Calculated properties

A (110)-oriented film of GaSnBi (ca. 12 Å thick) was studied in optPBE-vdW, where its work function equals 4.2 eV.
A (10-10)-oriented surface of NbCu2 (P63/mmc, hexagonal) (t_film = 8.4 Å) was studied in r²SCAN+SOC, where its work function equals 4.1 eV.
A (10-10)-oriented surface of Ca6PdBi2 (P-62m, hexagonal) (t_film = 14.5 Å) was studied in hybrid DFT (HSE06), where its work function equals 2.9 eV.
A (1 1 0)-oriented surface of Mg5Rh4Pd (P4/mmm, tetragonal) (t_film = 4.4 Å) was studied in DFT-PBEsol, where its work function equals 3.7 eV.
Within DFT-PBEsol, a (1 1 0)-oriented surface of CoNiZn2 (Fm-3m, cubic) (t_film = 6.0 Å) is found to have a work function of 4.8 eV.
Within DFT-PBEsol, a (1 1 0)-oriented surface of Fe2Co3Pt5 (P4/mmm, tetragonal) (t_film = 5.7 Å) is found to have a work function of 5.2 eV.
Within DFT (r2SCAN), a (1 1 0)-oriented surface of Al (aluminum) (I4/mmm, tetragonal) (t_film = 4.0 Å) is found to have a work function of 4.5 eV. In the lab, Al (fcc, Fm-3m) shows a work function of 4.28 eV ((110) face).
A (10-10)-oriented surface of Sr2Ag3In6 (P-62m, hexagonal) (t_film = 14.6 Å) was studied in hybrid DFT (HSE06), where its work function equals 3.3 eV.